Calculated properties

Pb4(BO3)2(SO4) (space group #14) | SCAN | volume: 14.6 Å³/atom; vs experiment: volume 14.55 Å³/atom (294 K, diffraction)
Ti3GeC2 (space group P63/mmc) | HSE06+D3 | volume: 11.6 Å³/atom
alpha-tin(II) sulfide (space group #62) | hybrid DFT (HSE06) | volume: 25.1 Å³/atom; vs experiment: volume 24.19 Å³/atom (diffraction)
VCo3 (space group #194) | r2SCAN+rVV10 | volume: 10.7 Å³/atom; vs experiment: VCo3 (P6/mmm): volume 11.21 Å³/atom (diffraction)
orthorhombic gadolinium manganite | DFT (PBEsol) | volume: 11.2 Å³/atom; vs experiment: volume 11.59 Å³/atom (diffraction)
perovskite potassium magnesium trifluoride | DFT (r2SCAN) | volume: 12.6 Å³/atom; vs experiment: volume 12.67 Å³/atom (diffraction)
V6O13 (space group C2/m) | MS2 | volume: 11.4 Å³/atom; vs experiment: volume 11.49 Å³/atom (diffraction)
YCd4O(BO3)3 (space group #8) | vdW-DF2 | volume: 12.8 Å³/atom; vs experiment: volume 11.94 Å³/atom (293 K, diffraction)